Calculated properties

When cubic BaPdSi (space group P213) is calculated with r²SCAN, the computed band gap E_g is 0.0 eV.

When triclinic Gd16MnSi7O40 (space group P1) is calculated with r²SCAN (remark: the magnetic order is undecided), the net magnetic moment μ is 0.0 μB per atom.

We ran G0W0 with spin-orbit coupling on monoclinic Tl6Cd2Br3Cl7 (space group Pm) and found that its computed band gap E_g is 3.8 eV.

We ran r²SCAN on the (01-11) trigonal ScFeOs2Al2 surface (space group P-3m1) and found that its specific surface energy is 2.1 J/m^2.

We ran HSE on monoclinic ordered Hg0.5Zn0.5As2 (space group P21/c) and found that its computed band gap E_g is 0.5 eV.

When cubic Fr2O (space group Fd-3m) is calculated with r2SCAN+rVV10, the net magnetic moment μ is 0.0 μB per atom.

When the (0 1 1) orthorhombic Rb3CrSe4 surface (space group Pnma) is calculated with r2SCAN+rVV10, the specific surface energy is 0.3 J/m^2.

When hexagonal CsRb3V4F12 (space group P63/mmc) is calculated with r2SCAN+U, the average surface energy of the equilibrium crystal shape is 0.40 J/m^2, the Wulff area ratio A_{hkl}/A_total for the dominant form is 53 %, the flatness of the minimum-surface-energy crystal shape is 1, the elongation of the equilibrium crystal habit is 2.6, the sphericity of the Wulff shape is 0.83 and the ΔE_f (5 nm particle) is -2.961 eV atom⁻¹.

When Mg6Ni13Rh3Si7 (space group R3m) is calculated with r²SCAN, the atomic volume is 13 Å³/atom.

When the (001) surface of AgZn2InTe4 (space group I-42m) is calculated with r2SCAN+rVV10, the specific surface energy is 0.5 J/m^2.

When the (10-11) hexagonal GaZr3N2 surface (space group P63/mmc) is calculated with r²SCAN, the specific surface energy is 1.8 J/m^2.

When LaGe3 (space group Cmcm) is calculated with r²SCAN, the heat of formation is -0.5 eV atom⁻¹.

We ran r²SCAN on triclinic Lu15W8TcO48 (space group P1) and found that its K_0 is 179 GPa.

When cubic Pb2Pa2O7 (space group Fd-3m) is calculated with r2SCAN+rVV10, the shear modulus of elasticity is 49 GPa and the Young's modulus is 130 GPa.

We ran r²SCAN on the (01-15) surface of Rb2ZnSiH6 (space group R-3m) and found that its specific surface energy is 0.1 J/m^2.

When spinel Mg2GeO4 is calculated with r²SCAN, the K_0 is 177 GPa. In experiments on it, the bulk modulus is 179 GPa (spinel, single crystal, 298 K, adiabatic).

We ran an estimate of Ce³⁺'s light (PBEsol ΔSCF and a learned potential's force constants) on Sr2LaAlO5 (space group Pbcm) and found that its estimated Ce³⁺ Stokes shift is 0.23 eV and its estimated FWHM of each of the two Ce³⁺ emission bands at room temperature is 196 meV.

When Sc3Ge6SbTe12 (space group P-1) is calculated with r2SCAN+rVV10, the computed min. direct gap is 0.89 eV.

We ran r²SCAN on hexagonal Zr2GaC (space group P63/mmc) and found that its shear modulus of elasticity is 95 GPa and its Young's modulus is 231 GPa.

We ran r2SCAN+rVV10 on tetragonal MgBe3Te4 (space group P-4m2) and found that its atomic volume is 25 Å³/atom.

When tetragonal ZnSe2 (space group P42/m) is calculated with r2SCAN+rVV10, the K_0 is 27 GPa.

We ran r²SCAN on the (0 0 1) tetragonal ordered Ta0.5Nb0.5C surface (space group I41/amd) and found that its specific surface energy is 1.6 J/m^2.

We ran r²SCAN on triclinic NaTa7Nb2C9 (space group P1) and found that its theoretical density is 11.71 g/cm³, its decomposition energy ΔE_d (compound minus competing phases) is 111 meV/atom, its energy of cohesion is 7.81 eV atom⁻¹ and its DOS at E_F is 0.20 per eV per atom.

When the (132) surface of HgZnBeTe3 (space group Pmn21) is calculated with r2SCAN+rVV10, the specific surface energy is 0.4 J/m^2.